Simulation summary

formula  symmetry  method  remark  result  lab value
ScGe3N5  P21/m  r2SCAN meta-GGA  -  density 5.01 g cm⁻³; ΔE vs. competing phases 40 meV/atom; cohesive energy 4.97 eV per atom  -
monoclinic GeTaN3  C2/m  r2SCAN meta-GGA  -  V/N 11.6 Å^3/atom  -
SrCo2GeO6  P21/c  r2SCAN+U  -  calculated band gap 1.83 eV  -
orthorhombic BeMgH4  Cmcm  r2SCAN meta-GGA  -  K_0 36 GPa  -
tetragonal GeTcO4  I41md  r2SCAN meta-GGA  -  largest atom-resolved magnetic moment 1.61 μB; saturation magnetic polarisation J_s 0.00 T; ferromagnetic stabilization energy relative to the lowest competing magnetic order -135 meV per magnetic atom  -
triclinic RuGaO3  P-1  r2SCAN meta-GGA  the magnetic order is undecided  largest atom-resolved magnetic moment 0.69 μB; saturation magnetic polarisation J_s 0.23 T; ferromagnetic stabilization energy relative to the lowest competing magnetic order 1 meV per magnetic atom  -
hexagonal SnNaAs  P63mc  r2SCAN meta-GGA  -  magnetic moment per atom 0.00 μB per atom  -
tetragonal CuBa2Se3  P4/nmm  HSE06 hybrid DFT  -  calculated band gap 0.00 eV  -
tetragonal Al2InMn  I4/mcm  r2SCAN meta-GGA  -  density 5.21 g cm⁻³; ΔE vs. competing phases 299 meV/atom; cohesive energy 3.10 eV per atom; DOS at the Fermi level 0.43 per eV per atom  -
monoclinic BeOsKH7  P21  r2SCAN meta-GGA  -  magnetic moment per atom 0.00 μB per atom  -
orthorhombic SnOHBr  Pnma  r2SCAN+rVV10  -  ΔE_f -1.07 eV per atom  -
epsilon-SnCu3  Pmmn  r2SCAN meta-GGA  -  K_0 125 GPa  bulk modulus 113.8 GPa (ultrasonic pulse-echo)